LDA gives Ti3SiC4 in P-43m, no. 215 a calculated band gap of 0.6 eV.

rSCAN predicts that Ni2SiO4 in Fd-3m (spins alternating (001) planes) has a largest spin moment on one atom of 1.671 μB. When Ni2SiO4 (Pnma) is measured, the ordered moment is 2.03 μB (for Ni, 2 K, neutron powder diffraction).

GW (G₀W₀@PBE) predicts that Sn3As4 in P-43m has a calculated smallest direct gap of 0.826 eV.

PBE predicts that half-Heusler SnNiHf in F-43m, no. 216 (uniaxially strained by -3% along [111]) (remark: without LO-TO splitting) has a top optical phonon of 241 cm-1.

PBE gives Fe4NdC4 in P42/n, no. 86 an energy of formation of 0.1 eV/atom.

revPBE gives TaGeC2 in P3m1, no. 156 (using the TaSiC2 cell parameters) (remark: doubtful) a density of states within about 0.4 eV of the Fermi level of 0.179 states/eV per atom.

PBE+U gives Os2FeO6 in P21/c a volume of 11 Å³/atom.

PW91 gives GaAlN2 in Pmn21 (-3% biaxial strain in the (100) plane) a mean electron mass of 0.28 m_e.

HSE06@PBE predicts that SnZrPb2O6 in P4mm, no. 99 (uniaxially strained by -3.6% along [001]) has a calculated smallest direct gap of 3.618 eV.

r2SCAN gives FeNiB2 in P21/c a calculated band gap of 0.0 eV.

GFN1-xTB (tight binding) gives AlGa4InP6 in P3m1, no. 156 an elastic constant C44 of 30.04 GPa, a Poisson's ratio (Hill average) of 0.281, a Vickers hardness (empirical estimate) of 5.497 GPa, a longitudinal speed of sound in a polycrystal of 5.697 km/s, a transverse speed of sound in a polycrystal of 3.142 km/s and an elastic Debye temperature of 367.9 K.

PBE gives ordered Sn0.5Si0.5Ge2Pb in Amm2, no. 38 (ε_biax = +1.5% in the (010) plane) a volume of 30 Å³/atom.

HSE06@PBE gives CdHgZn2S4 in P3m1 (+3% biaxial strain in the (0001) plane) a calculated smallest direct gap of 1.663 eV.

PET-OMat-S (machine-learned potential) gives H4NF in P63mc (-0.5% biaxial strain in the (0001) plane) a volume of 10 Å³/atom. As measured, unstrained H4NF (P63mc) has a volume of 10.17 Å³/atom (diffraction).

PBEsol predicts that AlFeBi2O6 in R3, no. 146 (ε_biax = -1% in the (0001) plane) (remark: not the ground state) has a net moment of 0.5 μB/atom.

AM05 predicts that SnZrSr2O6 in I4/m, no. 87 has a calculated band gap of 4.1 eV.

PBE predicts that ordered Mg0.5Cd0.5Co2O3 in P3m1, no. 156 (ε_biax = +1.5% in the (0001) plane) has a net moment of 1.0 μB/atom.

r2SCAN gives Cs2RbV2F9 in P63/mmc a net moment of 0.3 μB/atom.

SevenNet-l3i5 (machine-learned potential) predicts that ordered PbZr0.5Ti0.5O3 in I4mm, no. 107 has an energy of formation of -2.4 eV/atom.

PBEsol+U predicts that ordered Mg0.5Zn0.5O in R-3m, no. 166 has a volume of 9 Å³/atom.

r2SCAN predicts that NiLiSiO4 in Imma, no. 74 has a largest spin moment on one atom of 0.900 μB.

LDA predicts that ThCr2Si2-type BaCo2As2 in I4/mmm (spins ferromagnetic) (remark: doubtful: it includes the strain energy of another functional's geometry) has an energy of formation of -0.7 eV/atom.

PBE gives wurtzite-derived ZnSiN2 a lowest optical phonon at the zone centre (negative if imaginary) of 138.2 cm⁻¹, a mean electronic relative permittivity of 5.188 and a long-wavelength refractive index (mean over directions) of 2.278. When ZnSiN2 (Pna21) is measured, the refractive index is 2.179 (film, at 676.4 nm, in the basal plane, TE min guided mode, assumed to be n_x).

PBEsol gives Li3SbO4 in I4/mmm (+2.4% biaxial strain in the (001) plane) a lattice constant a of 4.237 Å, a lattice constant c of 8.405 Å, a density of 4.547 g/cm³, a mean distance to the nearest neighbour of 2.030 Å, a shortest distance from Sb to its first shell of neighbours of 1.906 Å and a longest distance from Sb to its first shell of neighbours of 2.118 Å.